Within DFT-HSE06, beta-BiI is found to have a calculated min. direct gap of 1.26 eV. In experiments on it, the band gap is 0.09 eV (ARPES).